Calculated properties

r²SCAN+rVV10 gives AgMg2GeSe4 (I-42m) a net spin moment of 0.09 μB per atom. r²SCAN+rVV10 predicts that rocksalt neptunium monotelluride has a net spin moment of 0.00 μB per atom. DFT-r2SCAN predicts that CoNi3Pt (P2_1/m) has a net spin moment of 0.94 μB per atom. DFT-r2SCAN gives Ni3IrZn (P21/c) a net spin moment of 0.38 μB per atom. r²SCAN+U gives Fr2TlFeF6 (Fm-3m) a net spin moment of 0.00 μB per atom. DFT-r2SCAN predicts that RuTaO4 (I4_1md) has a net spin moment of 0.17 μB per atom. DFT-r2SCAN gives MnCoGe (P-62m) a net spin moment of 1.37 μB per atom. Experiment gives MnCoGe (Pnma) a net moment of 1.38 μB/atom. DFT-r2SCAN gives Ca3O2(AsO4) (Cmc2_1) a net spin moment of 0.00 μB per atom.